DFT results

## Pca2₁ Hf0.5Zr0.5O2 with 6.25% Gd on cation sites, compensated by vacancies on 1.56% of O sites, clamped to the polar phase's (111) plane at 0% biaxial strain, in its own lowest orientation, one quasi-random Hf15Zr15Gd2O63 cell
r2SCAN+rVV10 results
volume per cation site: 33.96 Å3
in-plane film stress, averaged over the two in-plane directions (tensile > 0): 0.2 GPa

## antiperovskite InSc3N [Pm-3m, cubic], r2SCAN structure
r2SCAN + Boltzmann transport with a constant mean free path results
remark: not checked against measurements
orbital magnetoresistance with the field perpendicular to the current (three-axis average, field × mean free path = 100 T nm): 0.19 %
orbital magnetoresistance with the field perpendicular to the current (three-axis average, field × mean free path = 1000 T nm): 9.5 %
orbital magnetoresistance with field parallel to current (average of three axes, B times mean free path = 100 T nm): 0.026 %
orbital magnetoresistance with field parallel to current (average of three axes, B times mean free path = 1000 T nm): 0.82 %

## 3C-SiC [F-43m, cubic], platinum dopant on a carbon site (PtC), charge +1, 1 unpaired electron, no free-carrier scattering, 1e20 defects/cm³
HSE06 (partly with r2SCAN force constants) + T-matrix and Boltzmann transport results
remark: the same calculation in r2SCAN missed its lab check on dopants that give free carriers; the defect's scattering is probably a little low; leaves out scattering by the defect's spin or reorientation; from a small supercell, whose images affect the defect strongly
lattice thermal conductivity at room temperature with a boundary scattering length of 20 nm: 29.7 W/m·K
lattice thermal conductivity at room temperature with a boundary scattering length of 100 nm: 63.9 W/m·K
lattice thermal conductivity at room temperature with a boundary scattering length of 1000 nm: 98.1 W/m·K

## alpha-Al2O3, nitrogen–hafnium defect pair (NO–HfAl), charge 0, C1 symmetry, local vibrational mode: the only one
r²SCAN results
remark: the structure may be metastable in r2SCAN; may lie within the host's longitudinal optical band
proportion of the vibrational mode's kinetic energy localised on the nitrogen of the defect: 0.65
squared amplitude of the normalised mass-weighted eigenvector on one Al atom at a distance of 1.84 Å from the defect N: 0.05
angle of the mode eigenvector to the crystallographic c axis at the defect's nitrogen atom: 44 °

## OH-terminated amorphous HfO2 (6.7 OH nm⁻²), HfI4 adsorbed, 1.19 nm² cell
transition-state theory on r2SCAN+rVV10 results
remark: not checked against measurements; one patch of a glass that a learned potential made
activation energy of non-dissociative desorption at 250 °C (Arrhenius): 2.81 eV
log10 of the prefactor of molecular desorption in s⁻¹ at 250 °C: 18.2
log10 of the molecular desorption rate constant in s⁻¹ at 150 °C: -15.3
log10 of the molecular desorption rate constant in s⁻¹ at 250 °C: -8.9
log10 of the molecular desorption rate constant in s⁻¹ at 350 °C: -4.6
log10 of the molecular desorption rate constant in s⁻¹ at 450 °C: -1.4

## amorphous In-Ga-Zn oxide (In:Ga:Zn = 1:4:1), Zn atom (neighbours O at 1.91, 1.98, 1.99 and 2.00 Å; nearest metal In at 2.99 Å; 2.2 Å from the defect) at an O vacancy (charge +1; the missing O was bonded to 2 Ga and 1 Zn; nearest metals Ga at 1.8 Å, Ga at 1.9 Å, Zn at 2.2 Å, Zn at 3.6 Å and Zn at 3.7 Å)
LAK on r2SCAN geometries results
remark: a learned potential made the glass; this form is never the stable one in HSE06
s-orbital spin population in the atom's PAW sphere: -0.002 electrons
p-electron spin moment of the atom within its PAW sphere: -0.001 electrons
d-orbital spin population in the atom's PAW sphere: 0.010 electrons

## amorphous InGaZnO4, In atom (neighbours O at 2.10, 2.11, 2.12, 2.15 and 2.21 Å; nearest metal Ga at 3.00 Å; 2.42 Å from the defect) at an O vacancy (charge +1; the missing O was bonded to 2 In and 2 Zn; nearest metals In at 2.1 Å, Zn at 2.4 Å, In at 2.4 Å, Zn at 2.8 Å and Zn at 3.8 Å)
HSE06 on r2SCAN geometries results
remark: not checked against measurements; a learned potential made the glass; it may ionize in a larger cell; this method's Ga and In couplings were 30 to 70% too small in two measured radicals; the isotropic part lacks core polarization; this form is never the stable one in HSE06
isotropic ¹¹⁵In HFCC: 197 MHz
weakest principal hyperfine coupling to the indium-115 nucleus: 192 MHz
intermediate-magnitude principal value of the ¹¹⁵In hyperfine tensor: 193 MHz
¹¹⁵In HFCC (largest-magnitude principal component): 206 MHz

## Si–O bond-breaking reaction between H2O and the organosilicate low-k model compound Si(CH3)2F-OSiH3 in the aqueous phase, 3 further explicit waters, in pure water, associative path
ωB97M-V/SMD//B3LYP-D4 results
remark: this method missed its lab check; a lower path may exist
gas-phase electronic energy component of the Gibbs free energy of activation at 25 °C: 91.8 kJ mol⁻¹
continuum solvation component of the Gibbs free energy barrier at 25 °C: -33.5 kJ mol⁻¹
ΔZPVE term in ΔG‡ (25 °C): -0.1 kJ mol⁻¹
thermal enthalpy component of the free energy barrier at 25 °C: -3.9 kJ mol⁻¹
−TΔ‡S (25 °C): 52.9 kJ mol⁻¹

## isolated system of one neutral vanadium atom and one neutral iridium atom, lowest electronic state found, relative to the separate atoms
scalar-relativistic ωB97M-V results
remark: not checked against measurements
pair interaction energy at an interatomic distance of 0.3 Å: 9852.3 eV
pair interaction energy at an interatomic distance of 0.35 Å: 6573.8 eV
pair interaction energy at an interatomic distance of 0.4 Å: 4481.7 eV
pair interaction energy at an interatomic distance of 0.45 Å: 3136.9 eV
pair interaction energy at an interatomic distance of 0.5 Å: 2256.8 eV
pair interaction energy at an interatomic distance of 0.6 Å: 1237.4 eV

## gas-phase dissociation As(iPr)Cl2⁺ → As(iPr)Cl + Cl⁺
ωB97M-V//ωB97X-D3(BJ) results
remark: not checked against measurements
energy of dissociation at 0 K: 7.29 eV

## formation of C* and O* from CO* on the Ru(0001) facet with O preadsorbed at an areal density of 11.8 nm⁻², 1.02 nm² cell
RPBE//rev-vdW-DF2 results
remark: not checked against measurements
reaction energy relative to isolated adsorbed species, without coadsorbate interactions: 2.47 eV

## clean (110) facet of Mo, HfI4 adsorbed, 1.12 nm² cell
r2SCAN+rVV10 results
closest Hf···Mo contact, Hf of the molecule to Mo of the surface: 2.73 angstrom
closest I···Mo contact, I of the molecule to Mo of the surface: 2.81 angstrom
maximum Hf-I bond strain in the molecule on adsorption: 19 %
net Bader charge of the adsorbed molecule: -0.82 e

## (111)-oriented CoSi2 with a bare surface ending in the atomic planes Si, Co, Si, surface Co atom (bonded to 7 Si, and to Cl of the adsorbate; 0.5 Å below the adsorbate-free surface's top heavy atom) beside reacted SiMe2Cl2 (split into C2H6ClSi (on Co) and Cl (on Co and Si)), coverage 0.91 per nm²
PBEsol ΔSCF on r2SCAN+rVV10 geometries results
remark: its lab check passed, but had no case like this; its calibration, in a metal, may not carry over; other products may be lower
BE(Co 2p3/2) relative to the Fermi edge with single-line experimental calibration: 778.33 eV

## a-SiO2 with CH3 bonded to surface Si at 4.1 groups/nm², surface C atom (bonded to 3 H, and to C of the adsorbate; 1.7 Å below the adsorbate-free surface's top heavy atom) beside reacted acetic acid (turned into C3H7O2 (with CH3 from the slab, on Si)), coverage 0.69 per nm²
r2SCAN ΔSCF on r2SCAN+rVV10 geometries results
remark: its lab check passed, but had no case like this; one small patch, and a learned potential made the glass; other products may be lower
C 1s core-electron binding energy (CEBE) from the adsorbate-free substrate's vacuum level on a scale anchored to one measured line: 289.36 eV

## hcp Ru(11-20) under a thin melt-quenched SiO2 layer, layer of 38 atoms per nm², mean of 2 samples, 80 Å² surface cell
PBEsol + Boltzmann transport results
remark: the same calculation in r2SCAN missed its lab check; a learned potential made the layer
surface diffuseness 1 − p (0 = fully specular): 0.815
surface-scattering contribution to the resistivity–thickness product per surface, thick-film limit, averaged over current directions: 6.30 μΩ cm nm
resistivity size-effect coefficient per surface, Δρ × t, thick-film limit, transport along [0001]: 3.37 μΩ cm nm
resistivity size-effect coefficient per surface, Δρ × t, thick-film limit, transport along [1-100]: 9.24 μΩ cm nm

## amorphous-phase Ga2O3, O atom (bonded to 3 Ga; to 4 Ga without the defect; 2.69 Å from the defect) at an O vacancy (charge +2; the missing O was bonded to 4 Ga; nearest metals Ga at 1.9 Å, Ga at 2.1 Å, Ga at 2.4 Å, Ga at 2.6 Å and Ga at 3.1 Å)
LAK on r2SCAN geometries results
remark: such values missed their lab check; a learned potential made the glass
¹⁷O quadrupolar coupling constant C_Q: 5.16 MHz

## t-HfO2 (space group P42/nmc) co-doped with 12.5% Al and 6.25% Ge on cation sites plus 3.12% compensating V_O per O site, stress-free, one quasi-random Hf26Al4Ge2O62 cell
DFT-LDA results
remark: not checked against measurements; the tetragonal cell is distorted, and is tetragonal only on average
⟨ε_∞⟩: 4.86

## reaction Ir(acac)(CO)2* → Ir(acac)(CO)* + CO* on Ir(111) precovered with 7.4 Si per nm², 1.61 nm² cell, acac: acetylacetonate
rev-vdW-DF2 results
remark: this method missed its lab check on clean surfaces' barriers; only an estimate, as no saddle converged
activation barrier relative to the adsorbed reactant: 0.59 eV
transition-state energy relative to the gas-phase reactant: -1.46 eV
difference in gas-referenced transition-state energy between the covered and clean surfaces (covered − clean): 1.11 eV

## CsCl-type NiAl Σ3 (111)[1-10] symmetric tilt boundary with Cu replacing Al, 7.04 solute atoms per nm²
LAK + Landauer transport results
remark: the same calculation in r2SCAN missed its lab check on pure metals' clean boundaries; the solute hardly binds there; the solute's site lies off the boundary plane; may not be converged
change in specific resistance relative to the clean grain boundary: 0.36 fΩ m²
specific resistance: 1.08 fΩ m²
1 − T̄ (T̄ = mean electron transmission probability): 53.8 %
ballistic Landauer conductance per unit area: 0.4987 ×10¹⁵ S/m²

## (10-14) NiCl2, reaction Ni(PMe3)2* + 2 Cl* → Ni vacancy + NiCl2(PMe3)2(g) at a top Ni atom (originally bonded to 5 Cl), 1.44 nm² cell
r2SCAN+rVV10 results
remark: not checked against measurements; another spin state is close in energy
desorption energy (E_des) of the etch product: 2.05 eV

## (0001) surface of β-Si3N4 with NH2 and NH coverages of 6.0 and 6.0 nm⁻², Si atom (in ClH7HfN3Si; bonded to 2 H, 2 N and Cl) of the adsorbed product of the step Hf-N-H* + SiH2Cl2 → Hf-N-SiH2Cl* + HCl (earlier: HfCl4 binds at N-H and loses Cl as HCl, then NH3 replaces the grafted group's Cl with NH2, releasing HCl (three times)), coverage 0.67 per nm²
r2SCAN ΔSCF on r2SCAN+rVV10 geometries results
remark: not checked against measurements; the product may have lower forms
Si 2p3/2 CLS (reference: Si bonded to 2 H and 2 Cl in SiH2Cl2 gas): -4.82 eV
initial-state ΔBE of Si 2p3/2 (reference: Si bonded to 2 H and 2 Cl in SiH2Cl2 vapor): -3.55 eV
core-hole screening contribution to the Si 2p3/2 BE shift (referenced to Si with 2 H and 2 Cl bonded neighbors in SiH2Cl2 vapor): -1.27 eV

## Mg/Ta co-substituted wurtzite AlN with cation-site fractions of 16.7% Mg and 8.33% Ta, (0001) film at -1% biaxial strain, one quasi-random Al36Mg8Ta4N48 cell
DFT-LDA results
remark: not checked against measurements
stiffened longitudinal acoustic velocity along c: 8.94 km/s

## gaseous Si(CH3)2(OCH3)(N(CH3)2)
ωB97X-D3(BJ) results
dipole moment μ: 1.32 D

## L12 Au3Li
GGA-PBEsol results
lattice parameter a: 3.985 angstrom
experimental value: a = 3.973 Å (diffraction)